DFT results

cadmium telluride, uniaxial strain ε = -0.5% along [111]; PBE+D3(BJ); calculated VBM–CBM gap: 0.67 eV [measured: unstrained CdTe (F-43m): band gap 1.5 eV (bulk)]
NbReS₄ in P-6m2, #187; DFT-r2SCAN; calculated VBM–CBM gap: 0.00 eV [measured: NbReS4 (alloy, P-6m2): optical gap 1.03 eV (1 layer, FTIR absorption onset)]